First-principles data

TlTi2(PO4)3 (space group R-3c) by r²SCAN (remark: without LO-TO splitting) → highest zone-center phonon 1218 cm⁻¹
Sr$_{2}$SbH (space group P4/nmm, tetragonal) by r²SCAN+rVV10 (remark: without LO-TO splitting) → highest zone-center phonon 948 cm⁻¹
MgFeTeO$_{6}$ (space group P312, trigonal) by r²SCAN+U (remark: without LO-TO splitting) → highest zone-center phonon 694 cm⁻¹
BaCaSi (space group Pnma, orthorhombic) by r²SCAN (remark: without LO-TO splitting) → highest zone-center phonon 229 cm⁻¹
A-type Dy$_{2}$O$_{3}$ by r²SCAN (remark: without LO-TO splitting) → highest zone-center phonon 515 cm⁻¹; vs measured: Dy2O3 (Ia-3): highest zone-centre phonon 589 cm⁻¹ (powder, Raman)
Ti$_{3}$O (space group P$\bar{3}$1c, trigonal) by r²SCAN (remark: without LO-TO splitting) → highest zone-center phonon 495 cm⁻¹
K$_{3}$Y(PO$_{4}$)$_{2}$ (space group P$\bar{3}$m1, trigonal) by r²SCAN (remark: has imaginary modes; without LO-TO splitting) → highest zone-center phonon 1188 cm⁻¹
Ge2SiS6 (space group Ibam) by r²SCAN (remark: has imaginary modes; without LO-TO splitting) → highest zone-center phonon 599 cm⁻¹